Simulation summary

[PBE+D3(BJ)] SiSe2 (I-42d, #122): mean atomic volume = 24.9 A^3/atom [lab value: SiSe2 (Ibam): volume 28.25 Å³/atom (diffraction)]
[B3LYP] Sc3AlN4 (P-43m): calculated direct band gap = 4.097 eV
[PBEsol] RuPtGeSi (P21, #4): mean atomic volume = 14.9 A^3/atom
[WC] Ni4HfZrSi4 (Cmmm): density of electronic states g(E) within roughly 0.2 eV on either side of the Fermi level = 0.531 states/eV per atom
[PBE+D3] NaSn2 (I4/mmm, #139): heat of formation = -0.10 eV per atom [lab value: NaSn2 (phase not stated): formation enthalpy -20 kcal/mol (298 K)]
[PBE+U] GdNi6As4 (P-6m2, #187): heat of formation = -0.46 eV per atom
[AM05] ordered Sc0.5Al0.5N (Cm, #8) (remark: doubtful: it includes the strain energy of another functional's geometry): configurational energy (P3m1 ordering taken as zero) = -24.15 meV/atom
[r2SCAN] ScRuGe (P-62m, #189): lattice constant a = 6.964 Å, lattice constant c = 3.462 Å, theoretical density = 7.492 g/cm³, mean NN distance = 2.599 Å, shortest Sc–neighbor distance in the first coordination shell = 2.742 Å, maximum first-shell Sc–neighbour separation r_max = 2.993 Å [lab value: a = 6.948 Å (Guinier powder X-ray diffraction)]
[PBEsol] TbH2 (Fm-3m, #225), -0.75% (111) biaxial strain (remark: not the ground state): lattice constant a = 5.159 Å, theoretical density = 7.786 g/cm³, mean NN distance = 2.232 Å, shortest Tb–neighbor distance in the first coordination shell = 2.232 Å, maximum first-shell Tb–neighbour separation r_max = 2.239 Å, (111) out-of-plane strain = 0.286 % [lab value: unstrained TbH2 (Fm-3m): a = 5.246 Å; unstrained TbH2 (fluorite, Fm-3m): density 7.4 g/cm³]
[PET-OMAD-S (machine-learned potential)] NbN (Fm-3m, #225), at p = 8 GPa (remark: without LO-TO splitting): top zone-centre optical mode = 455 1/cm
[PBE0@PBE] HfZrCl8 (P2), +1.5% biaxial strain in the (001) plane: calculated electronic band gap = 6.01 eV
[PBEsol] CaF2 (Fm-3m), +2% biaxial strain in the (001) plane, other dimensions held: elastic strain energy = 5.535 meV/atom, mean in-plane stress σ∥ (positive = tensile) = 3.914 GPa
[SevenNet-l3i5 (machine-learned potential)] MnP-type NiSi (Pnma, #62), -1.5% (001) biaxial strain: elastic strain energy = 3.730 meV/atom, mean in-plane stress σ∥ (positive = tensile) = -3.308 GPa
[r2SCAN+rVV10] BaAl2B2O7 (R32, #155): mean atomic volume = 14.8 A^3/atom
[MACE-MPA-0 (machine-learned potential)] Zn8Se2Te3S3 (Pm): mean atomic volume = 24.6 A^3/atom
[MACE-MPA-0 (machine-learned potential)] 2H-Ge: second-order elastic constant C44 = 41.49 GPa, Poisson's ratio (Voigt–Reuss–Hill average) = 0.246, empirical-model Hv = 7.097 GPa, longitudinal sound velocity vl (polycrystalline) = 5.222 km s⁻¹, vt (polycrystal) = 3.031 km s⁻¹, ΘD (elastic) = 349.2 K [lab value: Ge (Fd-3m): longitudinal speed of sound 5.18 km/s (293 K), transverse speed of sound 3.26 km/s; Ge (diamond cubic, Fd-3m): Poisson's ratio 0.278 (125 to 375 K); Ge (diamond, Fd-3m): Knoop hardness 800 kgf/mm² (298 K); Ge (phase not stated): Debye temperature 374 K (low temperature limit)]
[PBEsol] Sn5Ge7Si4 (P3m1): lattice constant a = 4.140 Å, lattice constant c = 27.44 Å, theoretical density = 4.949 g/cm³, mean NN distance = 2.495 Å, shortest Si–neighbor distance in the first coordination shell = 2.403 Å, maximum first-shell Si–neighbour separation r_max = 2.610 Å
[vdW-DF-C09] ordered Hf0.5Zr0.5N (P4/nmm, #129): density of electronic states g(E) within roughly 0.2 eV on either side of the Fermi level = 0.296 states/eV per atom
[r2SCAN] Na4CuPdF8 (P-1), +1.6% biaxial strain in the (100) plane, other dimensions held: magnetic moment per atom = 0.07 μB/atom
[PW91] PtPdSi (F-43m) (remark: without LO-TO splitting): top zone-centre optical mode = 308 1/cm
[r2SCAN] wurtzite InSb: frequency of the lowest Γ-point optical mode (negative values denote imaginary frequencies) = 30.43 1/cm
[MACE-MPA-0 (machine-learned potential)] CaZnZr2O6 (P4/mmm, #123): mean atomic volume = 14.3 A^3/atom
[PET-OMAD-S (machine-learned potential)] Pb2STe (R-3m): second-order elastic constant C44 = 43.32 GPa, Poisson's ratio (Voigt–Reuss–Hill average) = 0.292, longitudinal sound velocity vl (polycrystalline) = 3.123 km s⁻¹, vt (polycrystal) = 1.694 km s⁻¹, ΘD (elastic) = 182.2 K
[SCAN] CsCl-type NiAl, at p = 8 GPa: density of electronic states g(E) within roughly 0.2 eV on either side of the Fermi level = 0.375 states/eV per atom, avg. Fermi velocity vF = 7.891 10⁵ m/s